DFT results

Crystal, Space group, System, Method, Remark, Result, measured
PtSiS, "Pbca, #61", -, hybrid DFT (HSE06), -, net spin moment 0.0 Bohr magnetons per atom, -
iron(II) molybdate, "P1̄, #2", -, r²SCAN+U, -, modulus of rigidity (G) 57 GPa; tensile modulus 149 GPa, -
Be16BC7, R3m, -, DFT (r2SCAN), -, net spin moment 0.0 Bohr magnetons per atom, -
platinum dibismuthide, "P31m, #157", -, rev-vdW-DF2, -, volume 26 Å^3/atom, PtBi2 (Pa-3): volume 25.09 Å³/atom (diffraction)
Ge₂AsSe, "R3̄m, #166", -, DFT (r2SCAN), -, volume 20 Å^3/atom, -
CoSnTa₂O₈, "P4̄2₁m, #113", -, r²SCAN+U, -, calculated direct band gap 2.95 eV; calculated fundamental gap including spin–orbit effects 2.94 eV, -
scandium monoboride, "R3̄m, #166", -, r²SCAN+rVV10, -, modulus of rigidity (G) 85 GPa; tensile modulus 206 GPa, -
germanium monosulfide, "P2₁/m, #11", -, optB86b-vdW, -, net spin moment 0.0 Bohr magnetons per atom, -
Ga₂Si₃Se₂, "P3̄m1, #164", -, r²SCAN+rVV10, -, modulus of rigidity (G) 28 GPa; tensile modulus 68 GPa, -
LiSr₂AlSn₂, "Ibam, #72", -, DFT (PBEsol), -, modulus of rigidity (G) 25 GPa; tensile modulus 62 GPa, -
YbTc2, P63/mmc, -, DFT (PBEsol), -, crystal density 11.77 g/cm3; N(EF) 1.06 per eV per atom, -
sodium niobate, "R3c, #161", -, DFT (r2SCAN), with a line 93% as strong at 266 cm⁻¹, phonon frequency ω of the strongest Raman-active mode with 120 < ω < 400 cm⁻¹ 234 1/cm, -
K5Cu3O4, P21, temperature: 300, r²SCAN+U, -, "r2SCAN+U Boltzmann-transport lattice thermal conductivity κl along the highest-κ direction at 300 K 0.96 W/mK; average κL at 300 K without isotope scattering (r2SCAN+U, phonon BTE) 0.84 W/mK; 4-phonon to total scattering rate ratio τ_4ph⁻¹/τ_tot⁻¹ for heat-carrying modes (phonon BTE, r2SCAN+U, 300 K) 14.7 %; phonon mean free path at 50% cumulative lattice thermal conductivity at 300 K (BTE, r2SCAN+U) 9.9 nm; κph,a (300 K, r2SCAN+U BTE) 0.88 W/mK; κ_lat,b (300 K, BTE, r²SCAN+U) 0.80 W/mK", -
BaCu₂GeSe₄, "P3₁21, #152", -, hybrid DFT (HSE06), -, calculated VBM–CBM gap 1.7 eV, optical gap 1.91 eV (at an unstated temperature)
In3GaS4, R3m, (0001) surface, r²SCAN+rVV10, -, surface energy σ 0.1 J/m², -
actinium phosphide, "Fm3̄m, #225", temperature: 300, Boltzmann equation in r²SCAN+rVV10, -, "average κL at 300 K (BTE, r2SCAN) 12.68 W/mK; r2SCAN BTE phonon thermal conductivity κph in the direction of poorest heat conduction at 300 K 12.68 W/mK; max/min LTC anisotropy at 300 K (DFT-r2SCAN + BTE) 1.00; average phonon broadening relative to mode frequency at 300 K from the BTE with the r2SCAN functional 1.95 %; fraction of the phonon thermal conductivity carried by interband tunneling at 300 K (r2SCAN BTE) 0.42 %", -
HgTe₂, "P4̄m2, #115", -, r²SCAN+rVV10, -, net spin moment 0.0 Bohr magnetons per atom, -
CsRb₅BaSi₈O₂₀, "Pm, #6", -, DFT (r2SCAN), -, bulk modulus B0 38 GPa, -
Ti4Ta11, C2/m, -, DFT (PBEsol), -, crystal density 13.89 g/cm3; ΔE vs. competing phases 35 meV per atom; N(EF) 1.35 per eV per atom, -
BaPdP₂O₇, "C2/m, #12", -, hybrid DFT (HSE06), -, calculated direct band gap 3.62 eV; calculated fundamental gap including spin–orbit effects 3.55 eV, -
CaGaB₂O₅(OH), "Pna2₁, #33", -, DFT (r2SCAN), -, modulus of rigidity (G) 41 GPa; tensile modulus 107 GPa, -
Fe₉Sn, "P4/m, #83", -, DFT (r2SCAN), -, volume 13 Å^3/atom, -
KAlTe2, I-42d, -, r²SCAN+rVV10, -, ΔHf -0.9 eV/atom, -
Sc₁₅Ti₁₆N₃₂, "P4̄m2, #115", -, DFT (r2SCAN), -, net spin moment 0.0 Bohr magnetons per atom, -